Computed values

NaCl-type LaS by r2SCAN → incompressibility 85 GPa; vs experimental value: bulk modulus = 89 GPa (powder, synchrotron X-ray diffraction in a diamond anvil cell)
Ni2MgO4 [#141] by r2SCAN → incompressibility 176 GPa
Na15Ba12HfAs16 [P1] by r2SCAN+rVV10 → incompressibility 33 GPa
CoFe9Mn3 [#1] by r2SCAN → incompressibility 131 GPa